First-principles data

Lu3CuO5 (space group P31m) by DFT-r2SCAN → average volume per atom 14.4 Å^3/atom
Ca2RuO5 (space group P2_1/c) by DFT-r2SCAN → average volume per atom 12.1 Å^3/atom
Li2Y2Ge2Mo9O24 (space group R3m) by r2SCAN+rVV10 → average volume per atom 12.1 Å^3/atom
ScGeBO5 (space group C2/c) by DFT-r2SCAN → average volume per atom 9.1 Å^3/atom
Pd6Cu2Au (space group P4_2/mnm) by DFT-r2SCAN → average volume per atom 14.5 Å^3/atom
Ru7C (space group P3m1) by DFT-r2SCAN → average volume per atom 12.5 Å^3/atom
NiSc3O6 (space group R-3) by r2SCAN+U → average volume per atom 11.2 Å^3/atom
Ga(CO3)F (space group P2/c) by r2SCAN+rVV10 → average volume per atom 9.7 Å^3/atom
YCuS2 (space group P2_1/c) by r2SCAN+rVV10 → average volume per atom 18.3 Å^3/atom [experiment: YCuS2 (Pnma): volume = 21.06 Å³/atom (diffraction)]
Li2Ti2VN5 (space group P-3m1) by DFT-r2SCAN → average volume per atom 9.5 Å^3/atom
GeSi2O6 (space group P3_212) by DFT-r2SCAN → average volume per atom 12.9 Å^3/atom
FeRu2B (space group P-6m2) by DFT-r2SCAN → average volume per atom 11.6 Å^3/atom
CoPdZrO6 (space group Pca2_1) by r2SCAN+U → average volume per atom 10.1 Å^3/atom
In5BiSe (space group P1) by r2SCAN+rVV10 → average volume per atom 28.7 Å^3/atom
Hf2O3Se (space group P2_1/m) by r2SCAN+rVV10 → average volume per atom 14.3 Å^3/atom
LaYIrO5 (space group C2/m) by DFT-r2SCAN → average volume per atom 14.4 Å^3/atom
In2WN4 (space group Fd-3m), NM calculation by DFT-r2SCAN → average volume per atom 12.8 Å^3/atom
Hf3N2 (space group I4/mmm) by DFT-r2SCAN → average volume per atom 13.8 Å^3/atom
MnFeVO5 (space group Pnma) by r2SCAN+U → average volume per atom 13.1 Å^3/atom
Ni2CoMoO6 (space group Cmmm) by r2SCAN+U → average volume per atom 12.1 Å^3/atom
Ga3C (space group P-1) by DFT-r2SCAN → average volume per atom 16.9 Å^3/atom
Cu2VO5 (space group P-1) by DFT-r2SCAN → average volume per atom 11.9 Å^3/atom
PaMn2GaGe (space group I4mm) by DFT-r2SCAN → average volume per atom 17.8 Å^3/atom
FeTaO4 (space group P2/c) by r2SCAN+U+rVV10 → average volume per atom 10.9 Å^3/atom
AgCuPdO2 (space group P2) by DFT-r2SCAN → average volume per atom 12.8 Å^3/atom
BiSc2Se5 (space group C2/m) by r2SCAN+rVV10 → average volume per atom 25.4 Å^3/atom
Mn2InC (space group P63/mmc) by DFT-r2SCAN → average volume per atom 12.9 Å^3/atom
Y3TiO6 (space group P-1) by r2SCAN+U → average volume per atom 13.9 Å^3/atom
Li3BaHoO4 (space group C2/m) by DFT-r2SCAN → average volume per atom 12.2 Å^3/atom
Ca4ScV3O12 (space group Ia-3) by DFT-r2SCAN → average volume per atom 12.8 Å^3/atom
Bi2WO7 (space group C2) by r2SCAN+rVV10 → average volume per atom 14.0 Å^3/atom
Sr2YMn2FeO9 (space group P2_1/c) by r2SCAN+U → average volume per atom 11.2 Å^3/atom